First-principles data

When Pt2Pd8Ni [C2/m] is calculated with r2SCAN with spin–orbit coupling, the orbital magnetic moment of nickel with spins along [−0.29 0 1] is 0.076 μ_B, the orbital magnetic moment of platinum with spins along [−0.29 0 1] is 0.140 μ_B and the Ni orbital magnetic moment (spin quantization axis along b) is 0.081 μ_B.
We ran r2SCAN with spin–orbit coupling on electrons in Pt3In2 [P63/mmc] (remark: The undoped crystal's own electrons and holes change the coefficient by 10 μV/K or more up to 10²¹ per cm³ at 300 K, up to 10²¹ at 600 K and up to 10²¹ at 900 K, and the second set's often at heavier doping and lower temperature too. Those values, of which some even have their sign reversed, hang on the overlap, and on giving electrons and holes the same relaxation time) and found that its Seebeck coefficient α for a doping density of 1e+19/cm³ at 600 K is -1 μV/K.
We ran r2SCAN on Ni4MgYb [F-43m] and found that its Yb 5d-band center vs. E_F (occupied states) is -2.86 eV, its Yb 4f-band center vs. E_F (occupied states) is -0.95 eV and its Ni 3d-band center vs. E_F (occupied states) is -1.83 eV.
When the 197Au Mössbauer effect in AuSc4GeC2 [P-6m2] is calculated with r2SCAN, the Au Mössbauer ΔE_Q is 0.53 mm/s, the V_zz(Au) is 4.95 ×10²¹ V/m² and the asymmetry parameter η of the Au EFG tensor is 0.00.
We ran r2SCAN on VTiS4 [C2/m] and found that its magnon stiffness constant D is 673 meV Å² and its exchange stiffness is 2.5 pJ/m.
When FeZrP [Pnma] is calculated with r2SCAN with spin–orbit coupling, the Fe orbital magnetic moment (spin quantization axis along b) is 0.061 μ_B and the orbital magnetic moment of zirconium with spins along the a axis is -0.006 μ_B.
We ran r2SCAN on Al(OH)3 [P212121] (at 300 K) and found that its 100 × τ_4ph⁻¹/τ_total⁻¹ for heat-carrying modes is 5 and its wave-like tunneling share of κ_L in percent is 3.
When Cu2Sr2TeO6Br2 [P2_1/c] is calculated with r2SCAN, the slowest spin-wave velocity v_sw is 0.19 km/s.
We ran evGW0 on VPbO3Cl [Pnma] (cell and ions relaxed in r2SCAN+rVV10) and found that its calculated direct gap E_g^dir is 4.21 eV. As measured, it has a band gap of 2.25 eV (powder, diffuse reflectance).
When Ti2ZrN4 [Cmcm] is calculated with r2SCAN with spin–orbit coupling (remark: The undoped crystal's own electrons and holes change the coefficient by 10 μV/K or more up to 10²¹ per cm³ at 300 K, up to 10²¹ at 600 K and up to 10²¹ at 900 K, and the second set's often at heavier doping and lower temperature too. Those values hang on the overlap, and on giving electrons and holes the same relaxation time. r2SCAN can close a real gap. HSE06 gives these bands no gap), the thermopower S (undoped, T = 600 K) is 4 μV/K and the thermopower S (undoped, T = 900 K) is 5 μV/K.
We ran r2SCAN on wurtzite SiC and found that its NLO coefficient d_powder is 5.03 pm/V, its largest nonlinear optical coefficient d with fundamental and second harmonic polarised in the same direction is 5.58 pm/V and its Miller's delta is 0.028 pm/V.
When the 197Au Mössbauer effect in AuPd4Ba7 [Cm] is calculated with r2SCAN, the Au Mössbauer ΔE_Q is 0.92 mm/s, the V_zz(Au) is 8.37 ×10²¹ V/m² and the asymmetry parameter η of the Au EFG tensor is 0.45.
We ran r2SCAN on Ir2MoTi3 [P4/mmm] and found that its magnitude of C_Q(Ir) is 385 MHz and its frequency of the uppermost Ir NQR line is 193 MHz.
When PtPd5 [Cmmm] is calculated with r2SCAN with spin–orbit coupling, the magnetocrystalline anisotropy K is 0.015 MJ/m³ and the E_MAE is 0.0014 meV per magnetic atom.
When antisite Se on the In sublattice (Se_In) in InBiSe3 [R3m] is calculated with DD-RSH-CAM (remark: further charges may be stable), the trap level E_t − E_v (+1/−1) is 0.64 eV and the trap depth E_c − E_t (+1/−1) is 0.60 eV.
When Li on Mg's site in Sr2MgMoO6 [I4/m] (in the growth that favours it most) is calculated with r2SCAN with HSE06 band edges, the formation energy in the +1 charge state with the Fermi level at the valence band maximum is 0.28 eV.
When Co3Fe2Ge [P-3m1] is calculated with r2SCAN with spin–orbit coupling, the magnetocrystalline anisotropy K is -0.23 MJ/m³ and the E_MAE is -0.020 meV per magnetic atom.
When a film of cubic PbTiO3(110) on rhombohedral Bi2Te3(0001) is calculated with r2SCAN+rVV10 with HSE06 band edges, the barrier height for holes going from PbTiO3 to Bi2Te3 is -0.59 eV and the barrier height for electrons going from Bi2Te3 to PbTiO3 is 2.02 eV.
We ran r2SCAN with spin–orbit coupling on Al4Mn5Ti [P4/mmm] and found that its local orbital moment on Ti for spin quantisation along the c axis is -0.014 μ_B and its orbital magnetic moment of titanium with spins along the a axis is -0.013 μ_B.
We ran r2SCAN on VNb3 [Fm-3m] and found that its ⟨μ_spin(V)⟩ including induced moments is 1.84 μ_B.
We ran r2SCAN with spin–orbit coupling on MnZn3S4 [P-43m] and found that its orbital magnetic moment of manganese with spins along the a axis is 0.005 μ_B and its Mn orbital magnetic moment (spin quantization axis along b) is 0.005 μ_B.
When PrBS3 [Pna21] is calculated with r2SCAN, the √⟨u²⟩ per Cartesian component for Pr at 298 K is 0.094 Å, the √⟨u²⟩ per Cartesian component for B at 298 K is 0.098 Å and the √⟨u²⟩ per Cartesian component for S at 298 K is 0.103 Å.
When PtAgAu2 [Cm] is calculated with r2SCAN, the V_zz(Pt) is -5.09 ×10²¹ V/m² and the asymmetry parameter η of the Pt EFG tensor is 0.32.
We ran r2SCAN on the 197Au Mössbauer effect in GaAuMg3 [C2/m] and found that its Au Mössbauer ΔE_Q is 1.10 mm/s, its V_zz(Au) is 9.14 ×10²¹ V/m² and its asymmetry parameter η of the Au EFG tensor is 0.92.